Calculated properties

G0W0 and the Bethe-Salpeter equation, for the lowest exciton, which may be dark or indirect gives In₂Li₂GeS₆ (Cc, #9) (using the r²SCAN-relaxed structure) a calculated optical bandgap (Eg^opt) of 3.53 eV. Measurements on it find a band gap of 3.45 eV (powder). G0W0 and the Wannier-Mott model, for the lowest exciton, which may be dark or indirect gives rhombohedral Sb₂Te₃ (lattice parameters and atomic positions from r2SCAN+rVV10) (remark: with the binding by the Wannier–Mott model) a calculated optical bandgap (Eg^opt) of 0.45 eV. Experiment gives Sb2Te3 (R-3m) a band gap of 0.3 eV (300 K). r2SCAN with independent particles and G0W0's gap, where absorption reaches 1 per μm predicts that yttrium aluminum garnet (Al₅Y₃O₁₂) (using the r²SCAN-relaxed structure) has a calculated optical bandgap (Eg^opt) of 7.95 eV. In experiments on it, the band gap is 6.5 eV (garnet, 298 K). G0W0 and the Wannier-Mott model, for the lowest exciton, which may be dark or indirect predicts that In₂Li₂SiSe₆ (Cc, #9) (lattice parameters and atomic positions from r2SCAN+rVV10) (remark: with the binding by the Wannier–Mott model) has a calculated optical bandgap (Eg^opt) of 2.91 eV. Measurements on it find an optical gap of 2.54 eV (at an unstated temperature). G0W0 and the Wannier-Mott model, for the lowest exciton, which may be dark or indirect predicts that red bronze KMo3O9 (C2/m) (on the r2SCAN structure) (remark: with the binding by the Wannier–Mott model) has a calculated optical bandgap (Eg^opt) of 1.15 eV. r2SCAN+rVV10 with independent particles and HSE06's gap, where absorption reaches 1 per μm predicts that ZnHoCsTe₃ (Cmcm, #63) (lattice parameters and atomic positions from r2SCAN+rVV10) (remark: 4f levels left out) has a calculated optical bandgap (Eg^opt) of 2.25 eV. As measured, it has a band gap of 2.12 eV (orthorhombic, approximate). G0W0 and the Bethe-Salpeter equation, for the lowest exciton, which may be dark or indirect predicts that Cs2Ba3(P2O7)2 (P212121) (on the r2SCAN structure) has a calculated optical bandgap (Eg^opt) of 7.24 eV. r2SCAN+rVV10 with independent particles and HSE06's gap, where absorption reaches 1 per μm predicts that francisite (BiCu₃O₈Se₂Cl) (lattice parameters and atomic positions from r2SCAN+rVV10) (remark: by direct transitions alone, 0.25 eV above the indirect gap) has a calculated optical bandgap (Eg^opt) of 3.52 eV.